DFT results

| Formula | Symmetry | System | Functional | Remark | Result | measured |
|---|---|---|---|---|---|---|
| BaAg2GeSe4 | I222 | - | hybrid DFT (HSE06) | - | computed widest gap near the Fermi level 1.048 eV; computed gap between filled and empty levels 1.048 eV | band gap = 1.57 eV (298 K, diffuse reflectance) |
| orthorhombic AlMnScS4 | Imma, no. 74 | - | HSEsol | - | computed widest gap near the Fermi level 1.171 eV; computed gap between filled and empty levels 1.171 eV; largest spin moment on one atom 4.513 μB | - |
| orthorhombic SnSr2Se4 | Ama2, no. 40 | - | DFT-PBEsol | - | computed widest gap near the Fermi level 1.857 eV; computed gap between filled and empty levels 1.857 eV | - |
| orthorhombic MnSc2TeO8 | Cmmm, no. 65 | v_Sc[0] center, 24-atom supercell | DD-PBE0 | doubtful | computed widest gap near the Fermi level 0.956 eV | - |
| rhombohedral GaIn2P3 | R3, no. 146 | - | DFT (r2SCAN) | - | computed widest gap near the Fermi level 1.119 eV; computed gap between filled and empty levels 1.119 eV | - |
| rhombohedral HfSc2MgO6 | R3, no. 146 | Sc_Hf[0] center, 40-atom supercell | hybrid DFT (HSE06) | - | computed widest gap near the Fermi level 5.734 eV; computed gap between filled and empty levels 0.461 eV; net spin moment of the cell 1 μB; largest spin moment on one atom 0.217 μB | - |
| monoclinic ordered AlP0.125As0.625Sb0.25 | Pm, no. 6 | - | MS-B86bl | - | computed widest gap near the Fermi level 1.096 eV; computed gap between filled and empty levels 1.096 eV | - |
| hexagonal germania | - | Fe_Ge center, 1 out of 9 | DFT (LDA) | - | computed widest gap near the Fermi level 0.663 eV; computed gap between filled and empty levels 0.663 eV | undoped GeO2 (hexagonal, quartz type, P3121): band gap = 6.6 eV |
| monoclinic Zn2HgCd3Se6 | Cm, no. 8 | v_Se[0] center (next to 2 Cd, 1 Hg and 1 Zn), 36-atom supercell | revPBE0 | - | computed widest gap near the Fermi level 2.719 eV; computed gap between filled and empty levels 2.719 eV | - |
| monoclinic NbLaBa2O6 | C2/m, no. 12 | Sn_Nb center, Sn doping level: 16.7% | hybrid DFT (HSE06) | - | computed widest gap near the Fermi level 4.536 eV; computed gap between filled and empty levels 0.154 eV; net spin moment of the cell 1 μB; largest spin moment on one atom 0.168 μB | - |
| monoclinic Al3InSc3N7 | Cm, no. 8 | Pb_Sc center (site 3 of 3), 1 out of 9 | DFT-PBEsol | - | computed widest gap near the Fermi level 1.019 eV; computed gap between filled and empty levels 0.000 eV | - |
| cuprite copper(I) oxide | - | As_Cu center, 1 out of 16 | hybrid DFT (HSE06) | - | computed widest gap near the Fermi level 0.433 eV; computed gap between filled and empty levels 0.433 eV; net spin moment of the cell 1.998 μB; largest spin moment on one atom 0.494 μB | undoped Cu2O (cuprite, Pn-3m): band gap = 2.2 eV |
| Sb2AsS2 | C2/m | - | MS-B86bl | - | computed widest gap near the Fermi level 0.237 eV; computed gap between filled and empty levels 0.237 eV | - |
| monoclinic LaCa4B3O10 | Cm, no. 8 | - | hybrid DFT (HSE06) | - | computed widest gap near the Fermi level 6.011 eV; computed gap between filled and empty levels 6.011 eV | - |
| tetragonal ordered Mg0.125Cd0.875Te | I-42m, no. 121 | - | hybrid DFT (HSE06) | - | computed widest gap near the Fermi level 1.720 eV; computed gap between filled and empty levels 1.720 eV | - |
| hexagonal NiFrBr3 | P6_3/mmc, no. 194 | Br_Ni[0] center, 30-atom supercell | hybrid DFT (HSE06) | - | computed widest gap near the Fermi level 1.702 eV; computed gap between filled and empty levels 1.481 eV; net spin moment of the cell 13 μB; largest spin moment on one atom 1.644 μB | - |
| ZrSe2Br2 | P-1 | neutral Br interstitial, 30-atom cell | r²SCAN+D3(BJ) | - | computed widest gap near the Fermi level 0.686 eV; computed gap between filled and empty levels 0.316 eV | - |
| wurtz-stannite CdAg2SiS4 | - | Ge_Si center, 1 out of 4 | B3PW91 | - | computed widest gap near the Fermi level 2.425 eV; computed gap between filled and empty levels 2.425 eV | undoped CdAg2SiS4 (Pmn21): band gap = 2.56 eV (powder, diffuse reflectance) |
| rhombohedral BiCa2SbO6 | R3, no. 146 | v_O[0] center (4-fold site), 40-atom supercell | hybrid DFT (HSE06) | - | computed widest gap near the Fermi level 1.279 eV; computed gap between filled and empty levels 1.279 eV | - |
| rhombohedral AlInMg3O6 | R3m, no. 160 | Mg_i[0] center, 33-atom supercell | WC | - | computed widest gap near the Fermi level 1.024 eV; computed gap between filled and empty levels 0.195 eV | - |
| tetragonal Sn2TiO6 | P4_2/mnm, no. 136 | - | PBEsol+U | - | computed widest gap near the Fermi level 2.097 eV; computed gap between filled and empty levels 2.097 eV | - |
| hexagonal lanthanum(III) bromide | P6_3/m, no. 176 | - | DFT (LDA) | - | computed widest gap near the Fermi level 3.502 eV; computed gap between filled and empty levels 3.502 eV | band gap = 5.9 eV |
| tetragonal CZTSe | I-42m, no. 121 | Li_Cu center, 1 out of 10 | hybrid DFT (HSE06) | - | computed widest gap near the Fermi level 0.791 eV; computed gap between filled and empty levels 0.791 eV | undoped Cu2ZnSnSe4 (kesterite, I-4): band gap = 1.0 eV (approximate value) |
| ferroelectric lithium tantalate | R3c, no. 161 | Ga_Li center, 1 out of 8 | hybrid DFT (HSE06) | doubtful: the moment doesn't fit the electron count, so bands are partly filled on this k-mesh | computed widest gap near the Fermi level 5.010 eV; computed gap between filled and empty levels 0.000 eV; net spin moment of the cell 0.750 μB; largest spin moment on one atom 0.118 μB | undoped LiTaO3 (R3c): band gap = 4.5 eV (UV absorption edge) |